Computed values

PET-OMat-S (machine-learned potential) run on BaAuP (P-6m2) finished: shear modulus (Hill average) = 30.72 GPa, Young's modulus (Hill average) = 79.02 GPa, elastic constant C11 = 120.6 GPa, elastic constant C12 = 46.26 GPa, elastic constant C13 = 38.41 GPa, elastic constant C33 = 80.41 GPa
MACE-MPA-0 (machine-learned potential) run on Ti2N2Se (P-3m1, no. 164) finished: shear modulus (Hill average) = 49.81 GPa, Young's modulus (Hill average) = 133.3 GPa, elastic constant C11 = 202.9 GPa, elastic constant C12 = 113.5 GPa, elastic constant C13 = 89.52 GPa, elastic constant C33 = 244.7 GPa
PET-OMat-S (machine-learned potential) run on NbMg2N3 (C2/c, no. 15) finished: shear modulus (Hill average) = 67.87 GPa, Young's modulus (Hill average) = 175.5 GPa, Poisson's ratio (Hill average) = 0.293, longitudinal speed of sound in a polycrystal = 7.577 km/s, transverse speed of sound in a polycrystal = 4.102 km/s, elastic Debye temperature = 585.8 K
Stillinger-Weber (force field) run on Hg5Cd3Se4Te4 (R3m, no. 160) finished: shear modulus (Hill average) = 18.74 GPa, Young's modulus (Hill average) = 49.59 GPa, elastic constant C11 = 74.04 GPa, elastic constant C12 = 34.43 GPa, elastic constant C13 = 31.68 GPa, elastic constant C33 = 76.83 GPa
PET-MAD-S 1.6 (machine-learned potential) run on Ag4Be2SiGeSe8 (Amm2, no. 38) finished: shear modulus (Hill average) = 21.75 GPa, Young's modulus (Hill average) = 57.76 GPa, Poisson's ratio (Hill average) = 0.328, longitudinal speed of sound in a polycrystal = 3.965 km/s, transverse speed of sound in a polycrystal = 2.006 km/s, elastic Debye temperature = 236.5 K
MACE-MPA-0+D3(BJ) (machine-learned potential) run on Ga2MgSe2S2 (C2, no. 5), lattice parameters set to MgAl2Se2S2 values finished: shear modulus (Hill average) = 21.00 GPa, Young's modulus (Hill average) = 55.36 GPa, Poisson's ratio (Hill average) = 0.318, longitudinal speed of sound in a polycrystal = 4.418 km/s, transverse speed of sound in a polycrystal = 2.283 km/s, elastic Debye temperature = 268.7 K
PET-OMat-S (machine-learned potential) run on Mg2Zn4SeTe5 (P3m1), on the lattice of Cd2Zn4SeTe5 finished: shear modulus (Hill average) = 16.92 GPa, Young's modulus (Hill average) = 43.91 GPa, elastic constant C11 = 61.41 GPa, elastic constant C12 = 23.97 GPa, elastic constant C13 = 20.43 GPa, elastic constant C33 = 72.76 GPa
PET-OMat-S (machine-learned potential) run on GaPd8Ru2 (C2/m, no. 12) finished: shear modulus (Hill average) = 58.77 GPa, Young's modulus (Hill average) = 158.5 GPa, Poisson's ratio (Hill average) = 0.349, longitudinal speed of sound in a polycrystal = 4.717 km/s, transverse speed of sound in a polycrystal = 2.273 km/s, elastic Debye temperature = 309.1 K
MACE-MPA-0 (machine-learned potential) run on AuAgCo4Y6 (I4/mmm, no. 139) finished: shear modulus (Hill average) = 34.67 GPa, Young's modulus (Hill average) = 90.56 GPa, elastic constant C11 = 119.8 GPa, elastic constant C12 = 57.40 GPa, elastic constant C13 = 55.07 GPa, elastic constant C33 = 125.7 GPa
PET-MAD-S 1.6 (machine-learned potential) run on Cd4Be3S6Se (R3m) finished: shear modulus (Hill average) = 22.93 GPa, Young's modulus (Hill average) = 61.66 GPa, elastic constant C11 = 91.35 GPa, elastic constant C12 = 46.18 GPa, elastic constant C13 = 45.09 GPa, elastic constant C33 = 153.5 GPa
SevenNet-0 (machine-learned potential) run on PtCo4Mn (P2/m, no. 10) finished: shear modulus (Hill average) = 61.15 GPa, Young's modulus (Hill average) = 163.8 GPa, Poisson's ratio (Hill average) = 0.339, longitudinal speed of sound in a polycrystal = 4.683 km/s, transverse speed of sound in a polycrystal = 2.312 km/s, elastic Debye temperature = 339.9 K
rVV10 run on carbon dioxide (Cmce, no. 64), at 0.5 GPa finished: shear modulus (Hill average) = 5.89 GPa, Young's modulus (Hill average) = 15.47 GPa, Poisson's ratio (Hill average) = 0.313 [measured: CO2 (Pa-3) at ambient pressure: Poisson's ratio 0.26 (80 K); CO2 (solid, Pa-3) at ambient pressure: Young's modulus 13.12 GPa (80 K)]
DFT-PBEsol run on mercury difluoride (Pnma, no. 62) finished: shear modulus (Hill average) = 16.89 GPa, Young's modulus (Hill average) = 46.91 GPa, Poisson's ratio (Hill average) = 0.389, longitudinal speed of sound in a polycrystal = 3.027 km/s, transverse speed of sound in a polycrystal = 1.291 km/s, elastic Debye temperature = 184.6 K
SevenNet-0 (machine-learned potential) run on NiTiO3 (R3) finished: shear modulus (Hill average) = 57.20 GPa, Young's modulus (Hill average) = 150.2 GPa, energy relative to the R32 order with 88% unlike pairs = 19.30 meV/atom, Poisson's ratio (Hill average) = 0.313, longitudinal speed of sound in a polycrystal = 6.545 km/s, transverse speed of sound in a polycrystal = 3.415 km/s
PET-OMat-S (machine-learned potential) run on Hg3S2Se (P6_3mc, no. 186) finished: shear modulus (Hill average) = 15.29 GPa, Young's modulus (Hill average) = 41.22 GPa, elastic constant C11 = 65.36 GPa, elastic constant C12 = 36.58 GPa, elastic constant C13 = 31.57 GPa, elastic constant C33 = 76.85 GPa
SevenNet-0 (machine-learned potential) run on Ni5In (P-62m, no. 189) finished: shear modulus (Hill average) = 50.53 GPa, Young's modulus (Hill average) = 136.4 GPa, elastic constant C11 = 193.5 GPa, elastic constant C12 = 111.6 GPa, elastic constant C13 = 123.7 GPa, elastic constant C33 = 287.2 GPa
vdW-DF run on AgLiSO4 (I-4, no. 82) finished: shear modulus (Hill average) = 9.46 GPa, Young's modulus (Hill average) = 26.38 GPa, elastic constant C11 = 54.44 GPa, elastic constant C12 = 32.71 GPa, elastic constant C13 = 37.73 GPa
MACE-MPA-0 (machine-learned potential) run on Co13Rh3 (Cmm2, no. 35) finished: shear modulus (Hill average) = 91.92 GPa, Young's modulus (Hill average) = 240.0 GPa, Poisson's ratio (Hill average) = 0.306, longitudinal speed of sound in a polycrystal = 5.856 km/s, transverse speed of sound in a polycrystal = 3.099 km/s, elastic Debye temperature = 454.9 K
MACE-MPA-0 (machine-learned potential) run on Ga2Ti5ZrO2 (Amm2, no. 38) finished: shear modulus (Hill average) = 74.67 GPa, Young's modulus (Hill average) = 193.8 GPa, Poisson's ratio (Hill average) = 0.298, longitudinal speed of sound in a polycrystal = 6.643 km/s, transverse speed of sound in a polycrystal = 3.565 km/s, elastic Debye temperature = 489.6 K
SevenNet-l3i5 (machine-learned potential) run on NiCoY2 (P4/mmm, no. 123) finished: shear modulus (Hill average) = 19.86 GPa, Young's modulus (Hill average) = 55.32 GPa, elastic constant C11 = 140.1 GPa, elastic constant C12 = 58.74 GPa, elastic constant C13 = 59.08 GPa, elastic constant C33 = 139.7 GPa
hybrid DFT (HSE06) run on Cu3P2O8 (P-1, no. 2) (remark: not the ground state) finished: shear modulus (Hill average) = 44.82 GPa, Young's modulus (Hill average) = 108.3 GPa, largest spin moment on one atom = 0.800 μB, Poisson's ratio (Hill average) = 0.209, longitudinal speed of sound in a polycrystal = 5.301 km/s, transverse speed of sound in a polycrystal = 3.216 km/s [measured: ordered moment 0.68 μB (for Cu)]
MACE-MPA-0 (machine-learned potential) run on Ga5AlSb3As3 (P3m1) finished: shear modulus (Hill average) = 25.76 GPa, Young's modulus (Hill average) = 66.34 GPa, elastic constant C11 = 91.31 GPa, elastic constant C12 = 33.57 GPa, elastic constant C13 = 28.49 GPa, elastic constant C33 = 104.7 GPa
AM05 run on ordered Mg0.5Cd0.5Te (P-4m2, no. 115) finished: shear modulus (Hill average) = 13.30 GPa, Young's modulus (Hill average) = 35.61 GPa, elastic constant C11 = 58.46 GPa, elastic constant C12 = 21.21 GPa, elastic constant C13 = 30.98 GPa
DFT-PBEsol run on Cs2BaZn2S4 (C2/m) finished: shear modulus (Hill average) = 14.28 GPa, Young's modulus (Hill average) = 35.04 GPa, Poisson's ratio (Hill average) = 0.227, longitudinal speed of sound in a polycrystal = 3.097 km/s, transverse speed of sound in a polycrystal = 1.840 km/s